First-principles data

Crystal & Symmetry & System & Theory & Remark & Maximum zone-center phonon frequency (no LO-TO splitting) [1/cm] & experiment \\
\hline
TiS2 & P42/mnm & at 4 GPa & HISS & without LO-TO splitting & 450 & - \\
triclinic MgZnSi$_2$Sb$_3$P & P1, No. 1 & -1.6% uniaxial deformation along [001] & DFT-PBEsol & without LO-TO splitting & 439 & - \\
trigonal In$_3$N$_2$P & P31m, No. 157 & - & DFT (r2SCAN) & without LO-TO splitting & 550 & - \\
pyrite-type magnesium peroxide & - & -1% (001) biaxial strain & DFT-PBEsol & without LO-TO splitting & 913 & - \\
hexagonal SrCuP & P6$_3$/mmc, No. 194 & - & hybrid DFT (HSE06) & without LO-TO splitting & 259 & - \\
hexagonal Zr$_3$Ir$_2$In$_3$ & P$\bar{6}$2m, No. 189 & - & DFT-PBEsol & without LO-TO splitting & 193 & - \\
triclinic ZnCrP$_2$O$_7$ & P1, No. 1 & - & DFT-PBEsol & without LO-TO splitting & 1123 & - \\
rhombohedral MgPbF$_6$ & R$\bar{3}$, No. 148 & at the lattice parameters of CdPbF$_6$ & DFT (r2SCAN) & without LO-TO splitting & 549 & - \\
FrBiN2 & Fd-3m & - & DFT (r2SCAN) & without LO-TO splitting & 779 & - \\
monoclinic BaAu$_2$P$_2$ & P2$_1$/m, No. 11 & - & PET-OMat-S (machine-learned potential) & without LO-TO splitting & 253 & - \\
Rb2LiBi & Cmcm & +2% biaxial strain in the (001) plane, other dimensions held & DFT (r2SCAN) & without LO-TO splitting & 397 & - \\
tetragonal vanadium digermanide & I4/mmm, No. 139 & - & DFT (r2SCAN) & without LO-TO splitting & 244 & - \\
monoclinic sodium hydrogen sulfide & P2$_1$/m, No. 11 & - & DFT-PBEsol & without LO-TO splitting & 2502 & - \\
tetragonal Mg$_2$SSe & I$\bar{4}$2d, No. 122 & -3% (001) biaxial strain & DFT-PBEsol & without LO-TO splitting & 349 & - \\
trigonal ScAuS$_2$ & P3m1, No. 156 & - & r²SCAN+D3(BJ)-ATM & without LO-TO splitting & 392 & - \\
tetragonal YCuGa$_5$ & P4/mmm, No. 123 & - & DFT (r2SCAN) & without LO-TO splitting & 224 & - \\
orthorhombic Hf$_3$TiIn & Imm2, No. 44 & +1% uniaxial deformation along [100] & DFT (r2SCAN) & without LO-TO splitting & 220 & - \\
monoclinic Mg$_2$HgSeTe$_2$ & Cm, No. 8 & - & DFT-PBEsol & without LO-TO splitting & 275 & - \\
ScInZnSe3 & Cmcm & - & DFT (r2SCAN) & without LO-TO splitting & 262 & - \\
tetragonal Cs$_2$AsOF$_5$ & I4mm, No. 107 & - & DFT (r2SCAN) & without LO-TO splitting & 871 & - \\
GeSb2Se4 & R-3m & at 1 GPa & r²SCAN+rVV10 & without LO-TO splitting & 213 & - \\
TiRh4Al3 & P4/mmm & - & DFT-PBEsol & without LO-TO splitting & 374 & - \\
rhombohedral B$_5$P$_3$AsSb & R3m, No. 160 & - & PET-MAD-S 1.6 (machine-learned potential) & without LO-TO splitting & 783 & - \\
chalcopyrite zinc germanium arsenide & - & - & DFT (r2SCAN) & without LO-TO splitting & 272 & highest zone-centre phonon = 276 cm⁻¹ (room-temperature micro-Raman) \\
trigonal Sr$_3$Ga$_3$Ge$_2$SbO$_{14}$ & P321, No. 150 & under biaxial strain of +3% in the (0001) plane, other dimensions fixed & DFT (r2SCAN) & without LO-TO splitting & 801 & - \\
trigonal Pb$_2$GeSn & P3m1, No. 156 & - & DFT (LDA) & without LO-TO splitting & 189 & - \\
Na2ZnSnSTe3 & Cm & using the Ag2ZnSnSTe3 cell parameters & PET-OMat-S (machine-learned potential) & without LO-TO splitting & 319 & - \\
tetragonal Cu$_3$AgCl$_4$ & I$\bar{4}$2m, No. 121 & +0.8% (001) biaxial strain & hybrid DFT (HSE06) & without LO-TO splitting & 224 & - \\
hexagonal BaHOI & P6$_3$mc, No. 186 & P = 1.5 GPa & DFT-PBEsol & without LO-TO splitting & 3576 & - \\
monoclinic HZO & Pc, No. 7 & - & DFT-PBEsol & without LO-TO splitting & 719 & - \\
tetragonal RuSn$_2$ & I4/mcm, No. 140 & -2% (110) biaxial strain & PET-OMAD-S (machine-learned potential) & without LO-TO splitting & 250 & - \\
1T-tantalum(IV) sulfide & - & - & HSE06+D3(BJ) & without LO-TO splitting & 400 & TaS2 (2H, P63/mmc): highest zone-centre phonon = 400 cm⁻¹ (Raman spectroscopy) \\